First-principles data

When ScTi4N5 in #71 is calculated with r2SCAN (remark: metallic, and in good metals electrons carry most of the heat), the bulk/shear modulus ratio is 1.43, the longitudinal sound velocity vL is 10.2 km s⁻¹, the transverse elastic wave velocity vt is 6.11 km s⁻¹, the mean sound velocity vm is 6.76 km s⁻¹, the θD is 940 K and the minimum lattice thermal conductivity is 2.7 W m-1 K-1. When AgBiP2S6 in P-1 is calculated with r2SCAN+rVV10, the bulk/shear modulus ratio is 1.63, the longitudinal sound velocity vL is 3.46 km s⁻¹, the transverse elastic wave velocity vt is 2.01 km s⁻¹, the mean sound velocity vm is 2.23 km s⁻¹, the θD is 237 K and the minimum lattice thermal conductivity is 0.53 W m-1 K-1. We ran r2SCAN+rVV10 on tin(II) telluride in #194 and found that its bulk/shear modulus ratio is 1.96, its longitudinal sound velocity vL is 3.37 km s⁻¹, its transverse elastic wave velocity vt is 1.85 km s⁻¹, its mean sound velocity vm is 2.07 km s⁻¹, its θD is 193 K and its minimum lattice thermal conductivity is 0.39 W m-1 K-1. Experimentally, SnTe (Fm-3m) has a longitudinal speed of sound of 3005 m/s, a transverse speed of sound of 1750 m/s (ultrasonic pulse echo) and a mean speed of sound of 2.066 km/s (polycrystal, 295 K, ultrasonic pulse-echo). Experimentally, SnTe (cubic, Fm-3m) has a Debye temperature of 140 K. We ran r2SCAN on PtSnO4 in #10 and found that its bulk/shear modulus ratio is 2.43, its longitudinal sound velocity vL is 6.01 km s⁻¹, its transverse elastic wave velocity vt is 3.10 km s⁻¹, its mean sound velocity vm is 3.47 km s⁻¹, its θD is 458 K and its minimum lattice thermal conductivity is 1.3 W m-1 K-1. We ran r2SCAN on Ca4PdAgAu2 in R-3m (remark: metallic, and in good metals electrons carry most of the heat) and found that its bulk/shear modulus ratio is 2.45, its longitudinal sound velocity vL is 3.42 km s⁻¹, its transverse elastic wave velocity vt is 1.76 km s⁻¹, its mean sound velocity vm is 1.97 km s⁻¹, its θD is 205 K and its minimum lattice thermal conductivity is 0.47 W m-1 K-1. We ran r2SCAN on SrZr(PO4)2 in #164 and found that its bulk/shear modulus ratio is 1.72, its longitudinal sound velocity vL is 6.18 km s⁻¹, its transverse elastic wave velocity vt is 3.53 km s⁻¹, its mean sound velocity vm is 3.93 km s⁻¹, its θD is 485 K and its minimum lattice thermal conductivity is 1.3 W m-1 K-1. We ran r2SCAN on ReAl6 in #63 (remark: metallic, and in good metals electrons carry most of the heat) and found that its bulk/shear modulus ratio is 1.55, its longitudinal sound velocity vL is 6.64 km s⁻¹, its transverse elastic wave velocity vt is 3.91 km s⁻¹, its mean sound velocity vm is 4.34 km s⁻¹, its θD is 512 K and its minimum lattice thermal conductivity is 1.3 W m-1 K-1. Experiment gives it a Debye temperature of 400 K (calorimetric, low-temperature heat capacity). We ran r2SCAN on Hf8Rh3Ag in #123 (remark: metallic, and in good metals electrons carry most of the heat) and found that its bulk/shear modulus ratio is 2.36, its longitudinal sound velocity vL is 4.12 km s⁻¹, its transverse elastic wave velocity vt is 2.14 km s⁻¹, its mean sound velocity vm is 2.40 km s⁻¹, its θD is 267 K and its minimum lattice thermal conductivity is 0.66 W m-1 K-1. We ran r2SCAN on BaCo2Ga3Al6 in #191 (remark: metallic, and in good metals electrons carry most of the heat) and found that its bulk/shear modulus ratio is 1.38, its longitudinal sound velocity vL is 6.00 km s⁻¹, its transverse elastic wave velocity vt is 3.65 km s⁻¹, its mean sound velocity vm is 4.03 km s⁻¹, its θD is 460 K and its minimum lattice thermal conductivity is 1.1 W m-1 K-1. We ran r2SCAN on V6CrPt in #38 (remark: metallic, and in good metals electrons carry most of the heat) and found that its bulk/shear modulus ratio is 2.36, its longitudinal sound velocity vL is 5.68 km s⁻¹, its transverse elastic wave velocity vt is 2.96 km s⁻¹, its mean sound velocity vm is 3.31 km s⁻¹, its θD is 416 K and its minimum lattice thermal conductivity is 1.2 W m-1 K-1. When NiPdAl in #129 is calculated with r2SCAN (remark: metallic, and in good metals electrons carry most of the heat), the bulk/shear modulus ratio is 5.56, the longitudinal sound velocity vL is 5.10 km s⁻¹, the transverse elastic wave velocity vt is 1.94 km s⁻¹, the mean sound velocity vm is 2.20 km s⁻¹, the θD is 277 K and the minimum lattice thermal conductivity is 0.90 W m-1 K-1. We ran r2SCAN on Hf2TiNiCu2Al3 in #38 (remark: metallic, and in good metals electrons carry most of the heat) and found that its bulk/shear modulus ratio is 1.79, its longitudinal sound velocity vL is 5.61 km s⁻¹, its transverse elastic wave velocity vt is 3.17 km s⁻¹, its mean sound velocity vm is 3.53 km s⁻¹, its θD is 422 K and its minimum lattice thermal conductivity is 1.1 W m-1 K-1.